First-principles data

formula	symmetry	system	method	remark	ω_max(Γ) [1/cm]	observed
ordered Mg₀.₂₅Zn₀.₇₅O	P3m1, No. 156	(0001) biaxial strain, ε∥ = +2.4%, ε⊥ = 0	DFT-PBE	without LO-TO splitting	540	-
Ag-Cu-Al compound AgCu₂Al	P-6m2, No. 187	-	PET-OMat-S (machine-learned potential)	without LO-TO splitting	326	-
hafnium niobium titanium oxide HfNbTi₂O₈	Pmmm, No. 47	-	MACE-MPA-0 (machine-learned potential)	without LO-TO splitting	740	-
As1 B1 Ga2 N4	Pm, No. 6	-	DFT-PBE	without LO-TO splitting	1139	-
ordered WS₁.₅Se₀.₅	Pmm2, No. 25	ε_[001] = +1%, uniaxial	PBE+D3(BJ)	without LO-TO splitting	428	-
Fe-Co-Mn compound Fe₂Co₃Mn₃	R-3m, No. 166	-	SevenNet-0 (machine-learned potential)	without LO-TO splitting	229	-
SiSe2	I-42d	-	PBE+D3	without LO-TO splitting	436	SiSe2 (bulk chain structure of edge-sharing tetrahedra, Ibam): highest zone-centre phonon 515 cm⁻¹ (Raman)
LaPb2TaO6	P4/mmm	-	DFT-PBE	without LO-TO splitting	791	-
ordered In₀.₅Al₀.₅Sb	P3m1, No. 156	-	PET-OMAD-S (machine-learned potential)	without LO-TO splitting	296	-
gallium tantalum carbide GaTaC₂	P6₃mc, No. 186	-	SevenNet-l3i5 (machine-learned potential)	without LO-TO splitting	815	-
wurtzite AlN	P63mc	+0.75% biaxial strain in the (0001) plane	DFT-PBEsol	without LO-TO splitting	707	AlN (F-43m): highest zone-centre phonon 646 cm⁻¹ (film, infrared spectroscopic ellipsometry)
Hf2Mo2CN3	P-6m2	-	PET-MAD-S 1.6 (machine-learned potential)	without LO-TO splitting	571	-
yttrium scandium aluminum nitride YSc₂AlN₄	I-4m2, No. 119	-	PET-MAD-S 1.6 (machine-learned potential)	without LO-TO splitting	632	-
AuAgIn	F-43m	-	DFT-PBEsol	without LO-TO splitting	147	-
SrPbTi2O6	Pmm2	-	DFT-r2SCAN	without LO-TO splitting	723	-
ordered Mg₀.₅Zn₀.₅O	R3m, No. 160	(0001) biaxial strain, ε = +0.8%	DFT-PBEsol	without LO-TO splitting	536	-
C1 F1 K1 O3 Sr1	P-6m2, No. 187	ε_[0001] = +0.75%, uniaxial	DFT-PBEsol	without LO-TO splitting	1430	-
Al-Cu compound AlCu	R-3m, No. 166	ε_[0001] = +2.4%, uniaxial	PET-OMat-S (machine-learned potential)	without LO-TO splitting	269	-
ordered ZnSe₀.₅Te₀.₅	P-4m2, No. 115	ε_[110] = -1%, uniaxial	DFT-PBE	without LO-TO splitting	185	-
ScInGaN3	Imm2	-2.4% biaxial strain in the (001) plane	DFT-PBEsol	without LO-TO splitting	661	-
molybdenum diselenide (MoSe₂)	-	sheet, lattice parameters set to MoS₂ values	DFT-PBE	without LO-TO splitting	350	-
zinc-blende InP	F-43m	-	rVV10	without LO-TO splitting	287	highest zone-centre phonon 308.2 cm⁻¹ (zincblende, 4.2 K, quoted from earlier work)
Hf-Zr-Cu-Al compound HfZrCuAl	F-43m, No. 216	-	PET-OMat-S (machine-learned potential)	without LO-TO splitting	239	-
tantalum niobium phosphide Ta₂NbP₃	P3m1, No. 156	-	PET-OMat-S (machine-learned potential)	doubtful: it relaxed to a cell whose proportions differ from the given one's by over 8%; without LO-TO splitting	436	-
MoCoSiGe	Pmm2	-	PET-OMat-S (machine-learned potential)	without LO-TO splitting	375	-
Ir-Cu-Ni-Al compound IrCu₂NiAl₄	Pmm2, No. 25	-	SevenNet-l3i5 (machine-learned potential)	without LO-TO splitting	345	-
GeSiO4	Cmmm	+2.4% uniaxial strain along [001]	DFT-PBEsol	without LO-TO splitting	866	-
hafnium aluminum carbide Hf₅Al₂C₃	R-3m, No. 166	-	PET-OMAD-S (machine-learned potential)	without LO-TO splitting	604	-
F1 H1 Y1	F-43m, No. 216	pressure: 4 GPa	DFT-r2SCAN	without LO-TO splitting	1015	-
ordered Sn₀.₂₅Si₀.₇₅C	P3m1, No. 156	(0001) biaxial strain, ε∥ = +3%, ε⊥ = 0	DFT-PBEsol	without LO-TO splitting	854	-
W2S3Te	Imm2	-	PET-OMat-S+D3(BJ) (machine-learned potential)	without LO-TO splitting	419	-
ordered In₀.₂₅Ga₀.₇₅P	Amm2, No. 38	lattice parameters set to InGa₃As₄ values	DFT-PBE	without LO-TO splitting	302	-